Computed values

| Formula | Symmetry | System | Theory | Remark | Result | measured |
|---|---|---|---|---|---|---|
| spinel CdIn$_2$O$_4$ | - | neutral cadmium-site vacancy, 28-atom cell, from the pure elements | PBE | - | formation energy 5.50 eV | - |
| Zn$_3$S$_2$Se | No. 8 | neutral sulfur-on-selenium antisite defect, under +1.2% of biaxial strain in the (11-20) plane ({110} on the underlying cubic axes), 24-atom cell, from the pure elements | PET-OMAD-S+D3(BJ) (machine-learned potential) | - | formation energy -0.43 eV | - |
| W4MoN5 | P-6m2 | B substituting for N (site 1 of 3), 1 in 20 | optB88-vdW | doubtful: the cells may differ in a second way, such as a distortion that only some of them made, so their differences needn't come from the stated change | D(E) averaged from about 0.4 eV below to about 0.4 eV above E$_F$ 0.496 states/eV per atom | - |
| InGa2AlAs4 | P3m1 | neutral As vacancy (next to 1 Al and 3 Ga), 32-atom cell | PBEsol | - | mean radial displacement of the defect's first coordination shell (positive outward) -0.131 angstrom; max. displacement of host atoms 0.570 angstrom | - |
| MgZnSi$_2$P$_3$N | No. 1 | - | PBE | - | formation energy referenced to the P21 phases of MgZnSi$_2$N$_4$ and MgZnSi$_2$P$_4$ 72.38 meV/atom | - |
| HfZr2CN2 | Immm | (001) surface, 9.8 Å film | vdW-DF-cx | - | workfunction 2.14 eV | - |
| InGaZnO$_4$(11-20) surface | No. 160 | 8.2 Å film | r2SCAN | - | ionization potential 6.22 eV | - |
| Ga$_2$Ta$_3$ | No. 127 | - | r2SCAN | - | D(E) averaged from about 0.2 eV below to about 0.2 eV above E$_F$ 0.288 states/eV per atom | - |
| MgSiN2 | R-3m | Au substituting for Mg, 1 in 7 | r2SCAN | - | substitution energy 7.51 eV | - |
| ordered Ta$_{0.5}$Nb$_{0.5}$Ru(110) surface | No. 123 | 4.3 Å film | r2SCAN | - | workfunction 4.41 eV | - |
| KIn$_2$Ga$_2$ | No. 139 | neutral gallium-on-indium antisite defect, 25-atom cell, from the pure elements | PET-MAD-S 1.6 (machine-learned potential) | - | formation energy 0.18 eV | - |
| PdNiBi$_2$ | No. 164 | - | PBE | - | lattice parameter a 4.247 angstrom; c-axis lattice parameter 5.515 angstrom; crystal density 11.24 g/cm3; average nearest-neighbor distance ⟨d$_{NN}$⟩ 2.760 angstrom; shortest interatomic contact 2.757 angstrom | - |
| ThRu2B2 | Fddd | neutral B interstitial, 30-atom cell | r2SCAN | - | D(E) averaged from about 0.4 eV below to about 0.4 eV above E$_F$ 0.370 states/eV per atom | - |
| Mg3ZnO4 | P4/mmm | (110) surface, 6.3 Å film | r2SCAN+D4 | - | conduction band minimum below the vacuum level 1.95 eV | - |
| Zr2N2O | - | (001) film, about 8 Å thick (on the ordered crystal's own axes), with Se for the outermost O | AM05 | - | D(E) averaged from about 0.2 eV below to about 0.2 eV above E$_F$ 0.099 states/eV per atom | - |
| Ga$_6$P$_2$AsSb$_3$ | No. 6 | neutral gallium-on-phosphorus antisite defect (site 1 of 2), 24-atom cell | LDA | - | calculated gap between the highest occupied and lowest unoccupied levels 0.000 eV | - |
| Bi$_2$SbAsSeTe$_5$ | No. 6 | 2D slab, 1 layer | PBE+D3(BJ) | - | average nearest-neighbor distance ⟨d$_{NN}$⟩ 2.944 angstrom; geometric thickness (center to center of the outermost atoms) 7.447 angstrom; lattice parameter a 4.194 angstrom; lattice constant b 7.314 angstrom | - |
| PdNiGe | No. 129 | neutral nickel-on-palladium antisite defect, 24-atom cell | PBEsol | - | mean radial displacement of the defect's first coordination shell (positive outward) -0.022 angstrom; max. displacement of host atoms 0.078 angstrom | - |
| Mg2ZnCl6 | C2/m | sheet, 2 layers | PBE+D3(BJ) | doubtful | directional harmonic mean hole mass ⟨1/m$_h$*⟩⁻¹ 2.501 m₀ | - |
| ordered Hf$_{0.5}$Ti$_{0.5}$Si$_2$ | No. 22 | - | PBE | - | lattice parameter a 4.940 angstrom; lattice constant b 8.473 angstrom; c-axis lattice parameter 8.750 angstrom; crystal density 6.143 g/cm3; average nearest-neighbor distance ⟨d$_{NN}$⟩ 2.594 angstrom; shortest interatomic contact 2.577 angstrom | - |
| BaAgAs(11-20) surface | No. 194 | 6.8 Å film | optB88-vdW | doubtful: it includes the strain energy of another functional's geometry | specific surface energy 0.90 J/m^2 | - |
| MgO | Fm-3m | - | PBEsol | - | cell volume per atom 9.3 Å³/atom | volume 9.35 Å³/atom (300 K, diffraction) |
| Na2MgSiO4 | Pc | - | HSE06@PBE | - | calculated energy band gap 5.65 eV | - |
| FeB-type TiSi | No. 62 | - | PET-MAD-S 1.6 (machine-learned potential) | - | heat of formation -0.80 eV/atom | formation enthalpy -39.2 kcal/mol (298 K) |